Q: What does WC give for wurtzite AlAs (P63mc) (remark: doubtful: it includes the strain energy of another functional's geometry)?
A: The formation energy per atom is -0.45 eV atom⁻¹.
Experiment gives AlAs (F-43m) a formation enthalpy of -27.8 kcal/mol, or -0.603 eV/atom (298 K).

Task: estimate the GGA-PBE result for HfGeO4 (Cmmm).
Answer: static relative permittivity 22.0

Q: What does GGA-PBEsol give for zinc-blende ZnSe (F-43m)?
A: The V/N is 22.3 A^3/atom.
As measured, it has a volume of 22.76 Å³/atom (diffraction).

Q: What does HSE06 give for VNbO4 (Cmmm) (-4.5% [100] uniaxial strain, lateral dimensions fixed)?
A: The maximum local spin moment is 1.419 μ_B.

Q: What does PET-OMAD-S+D3(BJ) (machine-learned potential) give for barium disulfide (C2/c) ((001) biaxial strain, ε = +2%)?
A: The E_strain is 3.095 meV atom⁻¹ and the avg. in-plane stress (+ = tension) is 0.877 GPa.

Q: What does HSE06@PBE give for elemental selenium (P3_121)?
A: The calculated min. direct gap is 1.072 eV.
Experimentally, it has a smallest direct gap of 1.95 eV (at an unstated temperature).

Q: What does GGA-PBE give for LuScSi2O7 (C2)?
A: The orientationally averaged effective hole mass (harmonic average) is 2.979 m_0, the G_VRH is 67.56 GPa, the Young's modulus E in the Hill approximation is 176.1 GPa, the Poisson's ratio (Voigt–Reuss–Hill average) is 0.303 and the aggregate compressional wave velocity VP is 7.088 km/s.

Q: What does GGA-PBE give for Mg2TiSiO6 (R3)?
A: The elastic tensor component C13 is 79.60 GPa, the elastic tensor component C33 is 284.4 GPa, the elastic tensor component C44 is 81.81 GPa, the Poisson's ratio (Voigt–Reuss–Hill average) is 0.267, the aggregate compressional wave velocity VP is 8.989 km/s and the aggregate shear-wave velocity VS is 5.066 km/s.

Task: estimate the PBE+D3(BJ) result for VSn3S8 (P2/m).
Answer: lattice parameter a 6.302 Å, b lattice parameter 3.567 Å, unit-cell parameter c 11.25 Å, mass density 4.358 g cm⁻³, mean NN distance 2.490 Å and conventional unit-cell parameter β 90.20 deg

Task: estimate the GGA-PBE result for ScPb2TaO6 (Pmm2) (+2% [001] uniaxial strain, lateral dimensions fixed).
Answer: mean NN distance 2.058 Å, shortest Sc–neighbor distance in the first coordination shell 2.004 Å and longest Sc–neighbour distance in the first coordination sphere 2.361 Å

Task: estimate the GGA-PBEsol result for FeCoNi2 (Pmm2).
Answer: mean density of states in a window of roughly ±0.4 eV centred on EF 0.838 states/eV per atom, spin polarization around the Fermi energy -46.50 % and maximum local spin moment 2.744 μ_B

Q: What does GGA-PBE give for LiCdPO4 (I-4) ((110) biaxial strain, ε = -1.6%)?
A: The lowest q = 0 optical phonon frequency ν_opt (minus sign if imaginary) is 128.8 cm-1, the mean high-frequency relative permittivity is 2.791 and the long-wavelength refractive index n∞ averaged over polarisation directions is 1.671.

Q: What does LDA+U give for CoCaCr4O8 (F-43m) (remark: not the ground state)?
A: The magnetization M is 1.07 μB per atom.

Q: What does r²SCAN give for NbTi3O8 (P2/m) ((010) biaxial strain, ε = -1%) (remark: doubtful)?
A: The mean density of states in a window of roughly ±0.4 eV centred on EF is 0.331 states/eV per atom.

Q: What does GGA-PBEsol give for Rb2PbO3 (Cmcm) (-0.8% [100] uniaxial strain)?
A: The calculated band-gap energy is 1.33 eV.

Task: estimate the LDA result for demicheleite-(Cl) (bismuth thiochloride) ((001) biaxial strain, ε = -1.5%).
Answer: V/N 23.5 A^3/atom
In the lab, unstrained BiSCl (Pnma) shows a volume of 25.79 Å³/atom (diffraction).

Q: What does GGA-PBEsol give for Hf2ZrTiO8 (Pmm2) (at 1.5 GPa) (remark: doubtful)?
A: The CBM effective mass is 3.10 m_0.

Q: What does RPBE give for ferroelectric orthorhombic hafnium(IV) oxide ((001) biaxial strain, ε = -1.2%)?
A: The E_strain is 4.536 meV atom⁻¹ and the avg. in-plane stress (+ = tension) is -5.050 GPa.

Q: What does GGA-PBEsol give for RuCoNi2 (F-43m) (on the lattice of MnCoNi2) (remark: doubtful)?
A: The mean density of states in a window of roughly ±0.2 eV centred on EF is 1.620 states/eV per atom.

Task: estimate the GGA-PBE result for WTiSSe3 (P3m1).
Answer: mean density of states in a window of roughly ±0.2 eV centred on EF 0.198 states/eV per atom

Task: estimate the r²SCAN result for Pb2FeNbO6 (P4/mmm) ((001) biaxial strain, ε = -0.8%).
Answer: calculated band-gap energy 0.00 eV
As measured, unstrained PbFe0.5Nb0.5O3 (perovskite, Cm) has a band gap of 2.67 eV (ceramic).

Task: estimate the GGA-PBE result for Sr2HfRuO6 (P4/mmm).
Answer: magnetization M 0.20 μB per atom

Task: estimate the mBJ result for YLuSi2O7 (C2/c).
Answer: orientationally averaged effective hole mass (harmonic average) 3.229 m_0

Task: estimate the r²SCAN result for Ru11Rh (Amm2) ((010) biaxial strain, ε = -1.2%).
Answer: V/N 13.3 A^3/atom